Computed values

B2 RuAl (Pm-3m), +3% shear strain between [001] and [110]
functional: DFT-r2SCAN
calculated E_g: 0.0 eV
measured: unstrained RuAl (Pm-3m): band gap 0 eV (metallic, no gap)

ordered BaSe0.25Te0.75 (#47)
functional: WC
calculated E_g: 1.6 eV

ordered EuRh2As0.5P1.5 (#38)
functional: optB86b-vdW+U
calculated E_g: 0.0 eV

CdAu2Ti (#225)
functional: rev-vdW-DF2
calculated E_g: 0.0 eV